Simulation summary

thortveitite-type In2Ge2O7 in C2/m | QSGW with the vertex | E_g (QSGW with vertex corrections) 5.49 eV | lowest direct QP bandgap (QSGW incl. vertex correction) 5.49 eV; vs lab value: band gap 4.43 eV
SrLa2Te4 in I-42d, no. 122 | QSGW with the vertex | E_g (QSGW with vertex corrections) 2.20 eV | lowest direct QP bandgap (QSGW incl. vertex correction) 2.22 eV
layered α-lithium metaaluminate | QSGW with the vertex | E_g (QSGW with vertex corrections) 10.58 eV | lowest direct QP bandgap (QSGW incl. vertex correction) 10.68 eV
rutile stannic oxide | QSGW with the vertex | E_g (QSGW with vertex corrections) 4.19 eV | lowest direct QP bandgap (QSGW incl. vertex correction) 4.19 eV; vs lab value: band gap 3.6 eV (n-type), band gap 3.5 eV (rutile)
scheelite-type barium molybdate(VI) | QSGW with the vertex | E_g (QSGW with vertex corrections) 7.30 eV | lowest direct QP bandgap (QSGW incl. vertex correction) 7.30 eV; vs lab value: optical gap 4.43 eV (at an unstated temperature, by optical absorption, on a single crystal), optical gap 4.47 eV (scheelite, powder, ball-milled 30 min at 850 rpm, crystallite size 27 nm, UV-Vis absorption)
BaMgO2 in P3121, no. 152 | QSGW with the vertex | E_g (QSGW with vertex corrections) 6.49 eV | lowest direct QP bandgap (QSGW incl. vertex correction) 6.61 eV
KYBeF6 in P21/m | QSGW with the vertex | E_g (QSGW with vertex corrections) 14.08 eV | lowest direct QP bandgap (QSGW incl. vertex correction) 14.12 eV
Ba2ZnN2 in I4/mmm, no. 139 | QSGW with the vertex | E_g (QSGW with vertex corrections) 1.90 eV | lowest direct QP bandgap (QSGW incl. vertex correction) 1.98 eV